| compound | symmetry | case | functional | remark | top zone-centre optical mode [cm-1] | observed |
|---|---|---|---|---|---|---|
| monoclinic In2Al2N3P | Cm | - | BEEF-vdW | without LO-TO splitting | 659 | - |
| tetragonal ZrAuCd2 | P4/mmm | fixed ZrAuIn2 cell | DFT-PBEsol | without LO-TO splitting | 190 | - |
| rhombohedral Y3InS6 | R3 | - | DFT-PBEsol | without LO-TO splitting | 322 | - |
| trigonal B3N2P | P3m1 | - | GFN1-xTB (tight binding) | without LO-TO splitting | 1042 | - |
| NaCl-type InAs | - | uniaxial [110] strain of -3% | optB88-vdW | without LO-TO splitting | 117 | unstrained InAs (F-43m): highest zone-centre phonon 217 cm⁻¹ (at room temperature, by Raman scattering) |
| rhombohedral YCd2SbO6 | R3 | sheared by +1.5% between the [0001] and [11-20] axes | DFT-PBEsol | without LO-TO splitting | 688 | - |
| rhombohedral BaTiO3 | - | uniaxial [11-20] strain of +1.5% | DFT-r2SCAN | without LO-TO splitting | 529 | unstrained BaTiO3 (R3m): highest zone-centre phonon 522 cm⁻¹ (single crystal, Raman scattering) |
| rhombohedral LaAg2Zn | R-3m | - | MACE-MPA-0 (machine-learned potential) | without LO-TO splitting | 140 | - |
| NiAu4Cd | P4/mmm | - | DFT-HSE06 | without LO-TO splitting | 200 | - |
| tetragonal Sr4Sb2O | I4mm | uniaxial [001] strain of +2% | DFT-r2SCAN | without LO-TO splitting | 295 | - |
| monoclinic ordered Sn0.25Ge0.75S | Pm | -1.2% equibiaxial strain in (001) | r²SCAN+rVV10 | without LO-TO splitting | 327 | - |
| Zn8S6SeTe | R3m | - | DFT-r2SCAN | without LO-TO splitting | 334 | - |
| 27R-SiC | - | uniaxial [1-100] strain of -3% | DFT-PBEsol | without LO-TO splitting | 953 | unstrained SiC (3C (zinc blende), F-43m): highest zone-centre phonon 797.5 cm⁻¹ (292 K, FTIR reflectance) |
| monoclinic CaSnBr4 | C2/m | - | r²SCAN+rVV10 | without LO-TO splitting | 216 | - |
| hexagonal TiS | P6_3/mmc | - | DFT (LDA) | without LO-TO splitting | 372 | - |
| Fe2Co3Sn | P-3m1 | - | DFT-HSE06 | without LO-TO splitting | 282 | - |
| orthorhombic ICl | Cmcm | - | optB86b-vdW | doubtful: it relaxed to a cell whose proportions differ from the given one's by over 8%; without LO-TO splitting | 247 | - |
| Li5H4F | R-3m | - | DFT-HSE06 | without LO-TO splitting | 1148 | - |
| orthorhombic Co4CuAgAl2 | Cmmm | +4.5% biaxial strain parallel to (001), zero out-of-plane strain | EAM (force field) | without LO-TO splitting | 305 | - |
| ZrV4Hf | F-43m | on the lattice of ZrV4W | PET-MAD-S 1.6 (machine-learned potential) | without LO-TO splitting | 204 | - |
| tetragonal La2Zr2O5Te2 | I4/mmm | under 6 GPa pressure | DFT-r2SCAN | without LO-TO splitting | 861 | - |
| MgCaZn3O5 | Imm2 | - | DFT-r2SCAN | without LO-TO splitting | 596 | - |
| CaCd5P4 | P-3m1 | - | PET-OMat-S (machine-learned potential) | without LO-TO splitting | 254 | - |
| tetragonal Al3AsSb2 | I-4m2 | - | DFT-PBEsol | without LO-TO splitting | 349 | - |